1. zinc-blende ZnTe: PET-MAD-S 1.6 (machine-learned potential) V/N 28.5 Å3/atom; vs measured: volume = 28.22 Å³/atom (diffraction)